Calculations on zinc-blende gallium(III) nitride (space group F-43m, cubic) with optB86b-vdW yield a Poisson's ratio (Hill average) of 0.258, a Vickers hardness (empirical estimate) of 15.78 GPa, a longitudinal speed of sound in a polycrystal of 7.293 km/s, a transverse speed of sound in a polycrystal of 4.166 km/s and an elastic Debye temperature of 609.7 K. Experiment gives GaN (F-43m) a Knoop hardness of 1830 kgf/mm², or 17.95 GPa (zincblende). Experiment gives GaN (P63mc) a longitudinal speed of sound of 7.8 km/s (from the single-crystal elastic constants), a transverse speed of sound of 4.444 km/s (single crystal, average of measured single-crystal elastic constants) and a Debye temperature of 608 K. Experiment gives GaN (wurtzite, P63mc) a Poisson's ratio of 0.23. With PBEsol, we obtain for Pt2Ba (space group Fd-3m, cubic) a Poisson's ratio (Hill average) of 0.325, a longitudinal speed of sound in a polycrystal of 3.659 km/s, a transverse speed of sound in a polycrystal of 1.861 km/s and an elastic Debye temperature of 227.0 K. Calculations on ordered Si0.375Ge0.625 (space group P-43m, cubic) with PBEsol yield a Poisson's ratio (Hill average) of 0.219, a Vickers hardness (empirical estimate) of 8.196 GPa, a longitudinal speed of sound in a polycrystal of 5.952 km/s, a transverse speed of sound in a polycrystal of 3.570 km/s and an elastic Debye temperature of 420.9 K. Calculations on antifluorite rubidium telluride (space group Fm-3m, cubic) with PBEsol yield a Poisson's ratio (Hill average) of 0.306, a longitudinal speed of sound in a polycrystal of 2.481 km/s, a transverse speed of sound in a polycrystal of 1.310 km/s and an elastic Debye temperature of 118.4 K. Calculations on cubic BaTiO3 (space group Pm-3m) with PBEsol yield a Poisson's ratio (Hill average) of 0.233, a longitudinal speed of sound in a polycrystal of 7.402 km/s, a transverse speed of sound in a polycrystal of 4.367 km/s and an elastic Debye temperature of 618.6 K. As measured, BaTiO3 (P4mm) has a Poisson's ratio of 0.3 (ceramic, approximate value), a longitudinal speed of sound of 5.47 km/s (thickness mode of piezoelectric plate) and a transverse speed of sound of 3.16 km/s (ceramic, poled, 90° cut to poling axis). Calculations on pyrite-type titania with PBEsol yield a Poisson's ratio (Hill average) of 0.320, a longitudinal speed of sound in a polycrystal of 9.315 km/s, a transverse speed of sound in a polycrystal of 4.797 km/s and an elastic Debye temperature of 755.8 K. When TiO2 (phase not stated) is measured, the Poisson's ratio is 0.268 (single crystal), the longitudinal speed of sound is 9.15 km/s (298 K) and the Debye temperature is 760 K (limit as T approaches 0 K). When TiO2 (rutile, P42/mnm) is measured, the transverse speed of sound is 5.15 km/s (polycrystal). Calculations on cubic PZO (space group Pm-3m, cubic) with LAK yield a Poisson's ratio (Hill average) of 0.281, a longitudinal speed of sound in a polycrystal of 5.943 km/s, a transverse speed of sound in a polycrystal of 3.279 km/s and an elastic Debye temperature of 443.6 K. Calculations on zinc-blende cadmium sulphide with optB88-vdW yield a Poisson's ratio (Hill average) of 0.373, a longitudinal speed of sound in a polycrystal of 4.141 km/s, a transverse speed of sound in a polycrystal of 1.864 km/s and an elastic Debye temperature of 211.1 K. Experimentally, CdS (P63mc) has a longitudinal speed of sound of 4.25 km/s (single crystal, low temperature, resonant Brillouin scattering). Experimentally, CdS (hexagonal, P63mc) has a Poisson's ratio of 0.38 (polycrystal, 293 K). Experimentally, CdS (hexagonal, class 6mm, P63mc) has a transverse speed of sound of 1800 m/s (piezoelectrically stiffened shear mode v4D). Experimentally, CdS (wurtzite, P63mc) has a Debye temperature of 219 K (0 K). Calculations on ordered Sn0.125Si0.875 (space group P-43m, cubic) with r2SCAN yield a Poisson's ratio (Hill average) of 0.220, a Vickers hardness (empirical estimate) of 8.985 GPa, a longitudinal speed of sound in a polycrystal of 7.426 km/s, a transverse speed of sound in a polycrystal of 4.450 km/s and an elastic Debye temperature of 524.9 K. With rev-vdW-DF2, we obtain for GeH (space group P-3m1) (remark: doubtful: two programs disagree under rev-vdW-DF2) a Poisson's ratio (Hill average) of 0.189. Calculations on AlInO3 (space group Pm-3m, cubic) with LDA yield a Poisson's ratio (Hill average) of 0.292, a longitudinal speed of sound in a polycrystal of 7.150 km/s, a transverse speed of sound in a polycrystal of 3.872 km/s and an elastic Debye temperature of 604.3 K. With PBE, we obtain for fcc iron (space group Fm-3m, cubic) (remark: not the ground state; doubtful) a Poisson's ratio (Hill average) of 0.196, a longitudinal speed of sound in a polycrystal of 6.510 km/s, a transverse speed of sound in a polycrystal of 4.004 km/s and an elastic Debye temperature of 600.0 K. As measured, Fe (Im-3m) has a Poisson's ratio of 0.28 (welded), a longitudinal speed of sound of 5.96 km/s (bulk (plate) velocity), a transverse speed of sound of 3200 m/s and a Debye temperature of 470 K (compiled low-temperature limit). With LDA, we obtain for InNaCs2F6 (space group Fm-3m, cubic) a Poisson's ratio (Hill average) of 0.278, a longitudinal speed of sound in a polycrystal of 4.130 km/s, a transverse speed of sound in a polycrystal of 2.289 km/s and an elastic Debye temperature of 300.1 K. Calculations on simple cubic arsenic with r2SCAN (remark: doubtful) yield a Poisson's ratio (Hill average) of 0.278, a longitudinal speed of sound in a polycrystal of 4.940 km/s, a transverse speed of sound in a polycrystal of 2.739 km/s and an elastic Debye temperature of 335.5 K. Experiment gives As (R-3m) a Debye temperature of 282 K (calorimetric, crystalline). With PBE, we obtain for B1 titanium monocarbide a Poisson's ratio (Hill average) of 0.214, a longitudinal speed of sound in a polycrystal of 10.05 km/s, a transverse speed of sound in a polycrystal of 6.064 km/s and an elastic Debye temperature of 920.8 K. Experimentally, it has a Poisson's ratio of 0.19, a longitudinal speed of sound of 10.03 km/s (298 K), a transverse speed of sound of 6.1 km/s (ceramic, 96% dense, pulse-echo ultrasonic) and a Debye temperature of 841 K. With PBE, we obtain for zinc-blende aluminum antimonide a Poisson's ratio (Hill average) of 0.255, a Vickers hardness (empirical estimate) of 4.368 GPa, a longitudinal speed of sound in a polycrystal of 4.628 km/s, a transverse speed of sound in a polycrystal of 2.655 km/s and an elastic Debye temperature of 282.3 K. In the lab, it shows a Poisson's ratio of 0.268 (isotropic average of measured elastic constants), a Knoop hardness of 4 GPa, a longitudinal speed of sound of 4.91 km/s, a transverse speed of sound of 2.84 km/s and a Debye temperature of 292 K. With PW91, we obtain for diamond cubic silicon a Poisson's ratio (Hill average) of 0.214, a Vickers hardness (empirical estimate) of 9.471 GPa, a longitudinal speed of sound in a polycrystal of 8.703 km/s, a transverse speed of sound in a polycrystal of 5.247 km/s and an elastic Debye temperature of 631.4 K. Experiment gives it a Poisson's ratio of 0.22 (298 K), a microindentation hardness of 11.27 GPa, a longitudinal speed of sound of 9101 m/s, a transverse speed of sound of 5.34 km/s and a Debye temperature of 630 K (approximate, rounded value). With PBE, we obtain for B2 cesium bromide a Poisson's ratio (Hill average) of 0.273, a longitudinal speed of sound in a polycrystal of 2.242 km/s, a transverse speed of sound in a polycrystal of 1.254 km/s and an elastic Debye temperature of 119.3 K. Experiment gives it a Poisson's ratio of 0.257 (polycrystal, 300 K, Hill average computed from single-crystal elastic constants), a longitudinal speed of sound of 2.491 km/s (CsCl type, single crystal, 286 K, Hill average of single-crystal constants, ultrasonic pulse), a transverse speed of sound of 1.408 km/s (CsCl type, single crystal, 298 K, Hill average of single-crystal constants, ultrasonic pulse) and a Debye temperature of 149 K (CsCl structure, 298 K, from elastic constants, from room-temperature elastic constants). With PBE, we obtain for Cd2HgS3 (space group P3m1) (remark: doubtful) a Poisson's ratio (Hill average) of 0.355 and a transverse speed of sound in a polycrystal of 1.758 km/s. Calculations on half-Heusler FeVSb with PBEsol yield a Poisson's ratio (Hill average) of 0.340, a longitudinal speed of sound in a polycrystal of 5.709 km/s, a transverse speed of sound in a polycrystal of 2.814 km/s and an elastic Debye temperature of 376.3 K. Calculations on C15 CaPd2 (space group Fd-3m) with r2SCAN yield a Poisson's ratio (Hill average) of 0.331, a longitudinal speed of sound in a polycrystal of 4.616 km/s, a transverse speed of sound in a polycrystal of 2.323 km/s and an elastic Debye temperature of 291.2 K. Calculations on cubic perovskite lead metastannate (space group Pm-3m, cubic) with PBEsol yield a Poisson's ratio (Hill average) of 0.275, a longitudinal speed of sound in a polycrystal of 5.504 km/s, a transverse speed of sound in a polycrystal of 3.068 km/s and an elastic Debye temperature of 426.7 K. With AM05, we obtain for Cd3Na (space group Pm-3m, cubic) a Poisson's ratio (Hill average) of 0.334, a longitudinal speed of sound in a polycrystal of 2.955 km/s, a transverse speed of sound in a polycrystal of 1.476 km/s and an elastic Debye temperature of 176.2 K. Calculations on half-Heusler PtHfGe (space group F-43m, cubic) with LDA yield a Poisson's ratio (Hill average) of 0.328, a longitudinal speed of sound in a polycrystal of 4.466 km/s, a transverse speed of sound in a polycrystal of 2.259 km/s and an elastic Debye temperature of 284.5 K.